DFT results

Measurements on TaSe2 (P63/mmc) find a volume of 21.58 Å³/atom (diffraction). PBE+D3(BJ) predicts that tantalum(IV) selenide (TaSe2) in No. 194 has a volume per atom of 21 Å3/atom.
PET-OMAD-S (machine-learned potential) predicts that MgAg2 in No. 194 has a volume per atom of 19 Å3/atom.
DFT (PBEsol) gives CoNi3 in R-3m a volume per atom of 10 Å3/atom.
DFT (PBE) predicts that Ir4Ga3Si in No. 229 has a volume per atom of 14 Å3/atom.
PBE+D3(BJ) gives W4SSe7 in No. 156 a volume per atom of 20 Å3/atom.
When CuGaO2 (R-3m) is measured, the volume is 11.32 Å³/atom (diffraction). DFT (PBEsol) predicts that 2H-CuGaO2 in P63/mmc has a volume per atom of 11 Å3/atom.
GFN1-xTB (tight binding) predicts that GeSi5 in No. 119 (biaxially strained by -1.5% in the (110) plane) has a volume per atom of 22 Å3/atom.
PET-MAD-S 1.6 (machine-learned potential) predicts that PbSiGe2 in No. 25 (-1.6% axial strain in the [100] direction) has a volume per atom of 26 Å3/atom.
DFT (PBE) predicts that GeSi2O6 in C2 has a volume per atom of 14 Å3/atom.
DFT (PBE) predicts that Ga7P6As in No. 160 has a volume per atom of 21 Å3/atom.
r2SCAN meta-GGA predicts that ScGa2Al3N6 in P3m1 has a volume per atom of 11 Å3/atom.
SevenNet-0 (machine-learned potential) gives MnCo3 in No. 166 (biaxially strained by -1% in the (0001) plane) a volume per atom of 10 Å3/atom.
DFT (PBE) gives Ge2STe in No. 123 a volume per atom of 24 Å3/atom.
Experimentally, InAs (F-43m) has a volume of 27.79 Å³/atom (diffraction). optB88-vdW gives indium monoarsenide (InAs) a volume per atom of 30 Å3/atom.
EAM (force field) predicts that TaAl5 in No. 164 (remark: doubtful: it relaxed to a cell whose proportions differ from the given one's by over 8%) has a volume per atom of 17 Å3/atom.
Measurements on CoSi2 (Fm-3m) find a volume of 12.87 Å³/atom (diffraction). GFN1-xTB (tight binding) predicts that fluorite-type cobalt disilicide has a volume per atom of 14 Å3/atom.